First-principles data

PBE predicts that MgCdSn2O6 (R3) (at 9 GPa) has a change in volume of -5.979 %. PBE gives Y₃TlZnP₄ (P4̄3m, no. 215) (-0.8% strain applied along the [111] axis) a lattice constant a of 6.476 Å, a density of 4.038 g/cm³, a mean distance to the nearest neighbour of 2.636 Å, a shortest distance from Zn to its first shell of neighbours of 2.495 Å, a longest distance from Zn to its first shell of neighbours of 2.498 Å and a mean transverse strain of 0.334 %. LDA predicts that Be12Ta (I4/mmm) has a density of states within about 0.4 eV of the Fermi level of 0.190 states/eV per atom. r²SCAN gives Al₃P₂As (I4̄m2, no. 119) a theoretical smallest direct gap of 2.216 eV. r²SCANh gives Si₂GeO₆ (C222, no. 21) a theoretical band gap of 6.2 eV. In the lab, In2Ge2O7 (C2/m) at ambient pressure shows a band gap of 4.43 eV. HSE06@PBE gives thortveitite-type In2Ge2O7 (C2/m) (at 1.5 GPa) a theoretical band gap of 3.8 eV. r²SCAN predicts that Na₃F₂Cl (C2/m, no. 12) has an energy relative to the Immm order of -9.113 meV/atom. PBE gives HfSi₅C₅Sn (P3m1, no. 156) (remark: doubtful) a density of states within about 0.4 eV of the Fermi level of 0.165 states/eV per atom. AM05 predicts that Ni₃Sn₄ (C2/m, no. 12) (ε_biax = +1.6% in the (010) plane) has a density of states within about 0.2 eV of the Fermi level of 0.397 states/eV per atom. PBE+D3(BJ) gives NbW₃Se₈ (Pmm2, no. 25) (-1% strain applied along the [100] axis) a density of states within about 0.4 eV of the Fermi level of 0.270 states/eV per atom, an energy relative to the unstrained cell of 1.231 meV/atom and a uniaxial stress, positive in tension of -1.875 GPa. PBEsol predicts that Cd₂SeTe (P3m1, no. 156) has a volume of 31 Å³ per atom. vdW-DF-cx predicts that K₅CuSb₂ (R3̄m, no. 166) (ε_biax = -1.2% in the (0001) plane) (remark: doubtful) has a hole mass (harmonic mean over directions) of 1.110 m_e. optB88-vdW gives TaSn₂Se₆ (P3̄m1, no. 164) (+3% (0001) biaxial strain, out-of-plane dimension fixed) a density of states within about 0.2 eV of the Fermi level of 0.355 states/eV per atom, an energy relative to the unstrained cell of 18.85 meV/atom and a mean in-plane stress, positive in tension of 3.483 GPa. PBE predicts that HgZnSTe (Pmm2, no. 25) (ε_biax = +0.8% in the (001) plane) has a lattice constant a of 4.264 Å, a lattice constant b of 4.367 Å, a lattice constant c of 6.047 Å, a density of 6.277 g/cm³, a mean distance to the nearest neighbour of 2.546 Å and a shortest distance from Te to its first shell of neighbours of 2.658 Å. vdW-DF-C09 predicts that RuWO₅ (P4/nmm, no. 129) has a net magnetic moment of 0.0 μB per atom. PBE+U predicts that SrMn₂F₈ (I422, no. 97) has a net magnetic moment of 0.0 μB per atom. rev-vdW-DF2 gives 1T-HfSe₂ (P3̄m1, no. 164) a hole mass (harmonic mean over directions) of 0.253 m_e. r²SCAN predicts that In₃Al₅As₈ (P3m1, no. 156) has a hole mass (harmonic mean over directions) of 0.252 m_e. optB86b-vdW gives CoAgSn₈ (C222, no. 21) a formation energy of -0.1 eV per atom. PBEsol gives GeSi₇ (Pmm2, no. 25) (at 1 gigapascals) a lattice constant a of 3.852 Å, a lattice constant b of 7.703 Å, a lattice constant c of 5.429 Å, a density of 2.775 g/cm³, a mean distance to the nearest neighbour of 2.349 Å and a shortest distance from Ge to its first shell of neighbours of 2.379 Å. MS2 predicts that InGa₄Sb₅ (Cm, no. 8) (remark: doubtful: it includes the strain energy of another functional's geometry) has a formation energy of -0.1 eV per atom. LDA predicts that Sn3S4Se2 (P3m1) (remark: doubtful: it includes the strain energy of another functional's geometry) has a formation energy of -0.4 eV per atom. In the lab, NbRu (Pm-3m) shows a volume of 16.14 Å³/atom (diffraction). WC gives B2 NbRu (Pm3̄m, no. 221) a volume of 16 Å³ per atom. PBEsol gives Y₂ScInN₄ (C2/m, no. 12) (+2.4% strain applied along the [001] axis) a lattice constant a of 10.86 Å, a lattice constant b of 3.325 Å, a lattice constant c of 5.947 Å, a density of 6.171 g/cm³, a mean distance to the nearest neighbour of 2.323 Å and a shortest distance from In to its first shell of neighbours of 2.342 Å.